Simulation summary

HSE06 run on Co2ZrGe2 (#139), (100)-oriented surface, 5.7 Å slab finished: computed Eg = 0.00 eV
rVV10 run on TaNbI6Br2 (#5) finished: computed Eg = 0.28 eV
PBEsol run on WPt8 (#139), (001)-oriented surface, 3.9 Å slab finished: computed Eg = 0.00 eV
HSE06 run on BaPt2Al2 (#129), (100)-oriented surface, 6.6 Å slab finished: computed Eg = 0.00 eV
HISS run on TaMn4Al3 (#123), (110)-oriented surface, 10.6 Å slab finished: computed Eg = 0.00 eV
HSE06 run on Pd4Cu3Ga2, (10-10) surface slab, around 7 Å in thickness, indices relative to the ordered structure's axes, outermost Cu exchanged for Mn finished: computed Eg = 0.00 eV
HSE06 run on La6CN2 (#2), (100)-oriented surface, 10.7 Å slab finished: computed Eg = 0.00 eV
HSE12 run on TiTaAl (#194), (10-10)-oriented surface, 15.8 Å slab finished: computed Eg = 0.00 eV
HSE12s run on α-polonium, (311)-oriented surface, 11.9 Å slab finished: computed Eg = 0.00 eV [experiment: bulk Po (Pm-3m): band gap 0 eV (metallic, no gap)]
TASK run on InGa5Se2S4 (#8), freestanding sheet, number of layers: 2 finished: computed Eg = 2.74 eV
HSE06 run on CaMgAuIn, (110) surface slab, around 12 Å in thickness, indices relative to the ordered structure's axes, outermost In exchanged for Zn finished: computed Eg = 0.00 eV
PBEsol run on Ag3Ga2, (0001) surface slab, about 11 Å thick, with indium in place of the outermost gallium finished: computed Eg = 0.00 eV
HSEsol run on NbFeS5 (#11), freestanding sheet, 1 layer thick finished: computed Eg = 0.00 eV
HSE06+D3(BJ) run on 4Ha-tantalum(IV) selenide, freestanding sheet, number of layers: 4 finished: computed Eg = 0.00 eV [experiment: bulk TaSe2 (P63/mmc): band gap 0 eV (a metal, no gap)]
HSE06+D3 run on InSbS2Se (#11), freestanding sheet, 1 layer thick finished: computed Eg = 2.27 eV
HSE06 run on Pb3Zn2S5 (#12), (010)-oriented surface, 8.2 Å slab finished: computed Eg = 2.17 eV